DFT results

Al₃Pt₂ (P3̄m1); rev-vdW-DF2; heat of formation: -1.00 eV/atom; vs lab value: formation enthalpy -475 kJ/mol (quoted from the de Boer and Pretorius compilations)
SnAs (F-43m); r2SCAN+rVV10; heat of formation: 0.18 eV/atom
KVBr6 (Pa-3); r2SCAN+rVV10; heat of formation: -1.01 eV/atom
ScSb₂S₄I (C2/m), without spin polarization; r2SCAN+rVV10; heat of formation: -0.91 eV/atom
Ta2WCN2 (Amm2); r²SCAN; heat of formation: -0.85 eV/atom
HfGeTe (P4/nmm); r2SCAN+rVV10; heat of formation: -0.77 eV/atom
Fe₂MoB₄ (Immm); r²SCAN; heat of formation: -0.32 eV/atom
CrInCs₂Br₆ (Fm3̄m); r²SCAN; heat of formation: -1.45 eV/atom
TaFrB₂O₆ (Pmn2₁); r²SCAN; heat of formation: -2.77 eV/atom
Bi₃Ba₂K₃ (Fmmm); r2SCAN+rVV10; heat of formation: -0.77 eV/atom
Sc2ReC2N (P63/mmc); r²SCAN; heat of formation: -1.02 eV/atom
PbK₂S₂ (P3̄m1); r2SCAN+rVV10; heat of formation: -0.94 eV/atom
ZnMnCa₂Sb₂F₂ (Pccm); r²SCAN; heat of formation: -1.95 eV/atom
Ni₂BaGe₂ (Pnma); r²SCAN; heat of formation: -0.53 eV/atom
NaGaOSe (P63/m); r²SCAN; heat of formation: -1.54 eV/atom
Hg₂RbAsBr₂ (P4̄m2); r2SCAN+rVV10; heat of formation: -0.76 eV/atom